Computed values

ordered In0.25Ga0.75Sb (R3m) / PET-OMAD-S (machine-learned potential) / bulk modulus 46 GPa
W3MoSe8 (Pmm2) / DFT (PBE) (remark: doubtful: it includes the strain energy of another functional's geometry) / E_form -0.56 eV/atom
AsTe (Fm-3m) / r2SCAN meta-GGA (remark: doubtful) / DOS near E_F (about ±0.2 eV) 0.494 states/eV per atom / average band velocity magnitude at E_F 15.36 10⁵ m/s
Hf2Ti2CN3 (Pmm2), +3% biaxial strain in the (010) plane / DFT (PBE) / DOS near E_F (about ±0.2 eV) 0.365 states/eV per atom / strain energy per atom 30.94 meV/atom / average of the two in-plane principal stresses (tension taken as positive) 14.29 GPa
silver diphosphide (AgP2) (P21/c), +4.5% shear strain between [001] and [010] / PBE0 / theoretical minimum vertical band gap 1.987 eV
ZrSSe, sheet / HSE06+SOC (remark: doubtful) / E_vac − E_CBM 4.93 eV
fluorite-type PtGa2, +1.6% biaxial strain in the (001) plane / vdW-DF-cx / mean atomic volume 18.0 Å^3/atom [experiment: unstrained PtGa2 (Fm-3m): volume = 17.21 Å³/atom (diffraction)]
ordered W0.5Mo0.5 (R-3m), at 6 GPa / DFT (PBE) / mean atomic volume 16.0 Å^3/atom
C14 Laves phase ZrFe2, at 4.5 GPa / LDA (VWN) / DOS near E_F (about ±0.4 eV) 1.159 states/eV per atom / spin polarisation near the Fermi level -9.03 % / largest on-site spin moment 1.565 μ_B [experiment: ZrFe2 (MgCu2 type, Fd-3m) at ambient pressure: ordered moment = 1.56 μB (for Fe)]
MgSiSb2 (R-3m) / revPBE (remark: doubtful: it includes the strain energy of another functional's geometry) / E_form 0.08 eV/atom
cubic perovskite lead hafnium oxide / r2SCAN meta-GGA / volumetric mass density 10.21 g/cm³ / mean nearest-neighbour (NN) spacing 2.237 Å / a-axis lattice constant 4.132 Å / avg. NN distance at the Hf site (6 neighbors) 2.066 Å
Na3V6N11 (P4bm), at 10 GPa / DFT (PBEsol) / mean atomic volume 11.4 Å^3/atom
AuCu3Sn4 (C2/m), -0.8% biaxial strain in the (001) plane / DFT (PBEsol) / mean atomic volume 19.2 Å^3/atom
Ga4Te2SeS (P3m1) / PBE+D3(BJ) / theoretical band gap E_g 0.25 eV
M'-yttrium orthotantalate (P2/c), +3% biaxial strain in the (100) plane / DFT (PBEsol) / maximum first-shell bond length around oxygen 2.002 Å / ε_zz (z normal to the (100) plane) -2.017 %
In2GeS (R3m) / DFT (PBE) / E_form -0.18 eV/atom
LaYN2 (C2/m) / HSE06@PBE / theoretical band gap E_g 1.02 eV
Gd2MnAlO6 (R-3), at 4 GPa / PET-OMat-S (machine-learned potential) / mean atomic volume 10.9 Å^3/atom
LaScBr4Cl2 (Pm) / DFT (PBEsol) (remark: doubtful: it relaxed to a cell whose proportions differ from the given one's by over 8%) / conduction-band effective mass 1.94 m_e
ordered Mg0.75Zn0.25O (Pmmm), -1% uniaxial strain along [100] / DFT (PBEsol) / maximum first-shell bond length around zinc 2.129 Å / average transverse strain 0.219 %
V4Ni3AgO12 (C2/m) / PBE+U / E_form -1.82 eV/atom
KTi2TaO6 (P4mm) / AM05 (remark: not the ground state) / DOS near E_F (about ±0.2 eV) 0.309 states/eV per atom / spin polarisation near the Fermi level 71.81 % / largest on-site spin moment 1.102 μ_B
cubic perovskite lead metastannate, at 4 GPa / vdW-DF / mean atomic volume 14.5 Å^3/atom [experiment: PbSnO3 (Fd-3m) at ambient pressure: volume = 15.39 Å³/atom (diffraction)]
ordered Ge0.5Si0.5O2 (P63) / DFT (PBE) / mean atomic volume 17.0 Å^3/atom
W6CdPbSe6 (P-6) / DFT-LDA / theoretical band gap E_g 0.00 eV
Zr2SiN4 (Pm) / B3LYP / theoretical minimum vertical band gap 3.648 eV
Si4CGe3 (Amm2) / DFT-LDA / mean atomic volume 17.6 Å^3/atom
Rb2KAsF6 (Fm-3m) / MS2 / theoretical band gap E_g 4.77 eV
RuCo (R-3m) / DFT (PBEsol) (remark: not the ground state; doubtful) / total magnetic moment per atom 0.48 Bohr magnetons per atom
hexagonal lanthanum sesquioxide, +2% uniaxial strain along [0001], other dimensions held / PBE+D3(BJ) / theoretical band gap E_g 3.86 eV [experiment: unstrained La2O3 (P-3m1): band gap = 6.0 eV]
InGaS3 (C2/m), +2% biaxial strain in the (100) plane / PET-OMat-S (machine-learned potential) / mean atomic volume 22.7 Å^3/atom
cadmium monoxide (CdO), sheet, +2.4% biaxial strain in its plane / SevenNet-l3i5 (machine-learned potential) / maximum zone-centre phonon frequency ω_max of the modelled cell 417.9 cm-1 / strain energy per atom 10.72 meV/atom / avg. in-plane σ_2D (tension > 0) 1.215 N/m